formula  space group  case  theory  remark  result  measured
C16H48Ge4In2P2  P-1, No. 2  -  rVV10  -  formation energy -0.16 eV per atom  -
Ag2PdSn  P3m1, No. 156  -  r2SCAN  -  calculated band gap 0.00 eV  -
LaZrNi2Ge2  P-3m1, No. 164  -  vdW-DF2  -  density of states within about 0.2 eV of the Fermi level 0.654 states/eV per atom  -
Ti4FeRh  P4/mmm, No. 123  -1.5% uniaxial strain along [110]  PBEsol  -  calculated band gap 0.00 eV  -
NbCo2  P6_3/mmc, No. 194  -4.5% biaxial strain in the (10-10) plane, other dimensions held  HSE06  doubtful: the reference from which the result counts may be unsound  energy relative to the unstrained cell 60.27 meV/atom; mean in-plane stress, positive in tension -18.94 GPa  -
UNi2P2  P4/nmm, No. 129  -  HSE06  -  net magnetic moment 0.51 μB per atom  -
SiTe2  Pa-3  +1.6% uniaxial strain along [111]  HISS  -  calculated band gap 0.00 eV  -
BaPd2  P6/mmm, No. 191  -  r2SCAN  -  lowest optical phonon at the zone centre (negative if imaginary) 69.49 cm⁻¹  -
Mo3Cr5  P4/mmm  -  PBEsol  -  lattice constant a 2.945 Å; lattice constant c 11.78 Å; density 8.906 g/cm³; mean distance to the nearest neighbour 2.533 Å  -
CoPd2Pt4  R3m  -  MACE-MPA-0 (machine-learned potential)  -  elastic constant C44 47.98 GPa; Poisson's ratio (Hill average) 0.365; longitudinal speed of sound in a polycrystal 4.296 km/s; transverse speed of sound in a polycrystal 1.978 km/s; elastic Debye temperature 268.6 K  -
Nb7Ru  Im-3m, No. 229  -  MACE-MPA-0 (machine-learned potential)  without LO-TO splitting  highest zone-center phonon frequency 218 cm⁻¹  -
Ti3Co2Au3  P-62m, No. 189  at 4 GPa  PBEsol  -  volume 14.3 Å³ per atom  -
CoCu2Al4  C2/m, No. 12  -  PBEsol  -  volume 13.2 Å³ per atom  -
Cs2H2Te  C2/c, No. 15  -1% biaxial strain in the (010) plane  MS-PBEl  -  energy relative to the unstrained cell 0.430 meV/atom; mean in-plane stress, positive in tension -0.164 GPa  -
Ba6AlSnSb  P-6, No. 174  -  PET-OMat-S (machine-learned potential)  without LO-TO splitting  highest zone-center phonon frequency 168 cm⁻¹  -
Fe6PdPt3Ni4  P1, No. 1  -  HSE06  -  net magnetic moment 1.71 μB per atom  -
Hf6CoSe2  P-62m, No. 189  -  r2SCAN  -  lattice constant a 7.437 Å; lattice constant c 3.494 Å; density 12.78 g/cm³; mean distance to the nearest neighbour 2.702 Å  -
Co3Al2  P4/mmm  +1.5% biaxial strain in the (001) plane  MEAM (force field)  -  volume 11.8 Å³ per atom  -
Ca2SF2  P-3m1, No. 164  -  HSE06  -  calculated smallest direct gap 4.792 eV; shear modulus (Hill average) 41.05 GPa; Young's modulus (Hill average) 102.9 GPa; elastic constant C11 112.7 GPa; elastic constant C12 39.12 GPa; elastic constant C13 49.07 GPa  -
UFe2Ge2  I4/mmm, No. 139  -  MACE-MPA-0 (machine-learned potential)  doubtful: the cell is unstable against strain in DFT  shear modulus (Hill average) 45.58 GPa; Young's modulus (Hill average) 125.0 GPa; Poisson's ratio (Hill average) 0.371; longitudinal speed of sound in a polycrystal 4.630 km/s; transverse speed of sound in a polycrystal 2.097 km/s; elastic Debye temperature 280.2 K  -
RuPt2NiAl4  Cmmm, No. 65  -  PBEsol  -  formation energy -0.82 eV per atom  -
A-type yttrium oxide  P-3m1, No. 164  -2.4% uniaxial strain along [1-100]  TM  -  mean electron effective mass 0.80 electron masses  -
La2N3  P-3m1, No. 164  -  r2SCAN  -  formation energy -0.46 eV per atom  -
ordered TaW4.5Mo0.5  P-3m1, No. 164  +0.8% biaxial strain in the (11-20) plane  EAM (force field)  -  energy relative to the unstrained cell 3.135 meV/atom; mean in-plane stress, positive in tension 3.837 GPa  -
Ta4RhNi  I422, No. 97  -  PBEsol  -  volume 16.0 Å³ per atom  -
Ge2Te  Cmcm, No. 63  on the lattice of Si2Te  LDA  -  density of states within about 0.2 eV of the Fermi level 0.251 states/eV per atom  -
HfTaO4  P4/nmm, No. 129  -  SevenNet-0 (machine-learned potential)  -  lowest optical phonon at the zone centre (negative if imaginary) -150.9 cm⁻¹  -
B2 RuGa  Pm-3m, No. 221  -1.5% biaxial strain in the (001) plane  PET-OMAD-S (machine-learned potential)  -  volume 13.2 Å³ per atom  unstrained RuGa (Pm-3m): volume = 13.64 Å³/atom (diffraction)
3R graphite (carbon)  -  at 8 GPa  r2SCAN+rVV10  -  volume 7.8 Å³ per atom  C (R-3m) at ambient pressure: volume = 8.74 Å³/atom (diffraction)
Ca2LaNbO6  P21/c  -  HSE06  -  calculated band gap 4.83 eV  -
antimony trioxide  P6_3mc, No. 186  at 12 GPa  LDA (VWN)  -  calculated smallest direct gap 0.815 eV  Sb2O3 (Pccn): optical gap = 3.32 eV (taking the transition as direct, at an unstated temperature, by diffuse reflectance, on a powder)
Cs3VTe4  I-43m, No. 217  -  HSE06  -  density 4.109 g/cm³; mean distance to the nearest neighbour 2.964 Å; lattice constant a 9.190 Å; mean distance from the Cs site to its 4 nearest neighbours 3.755 Å  -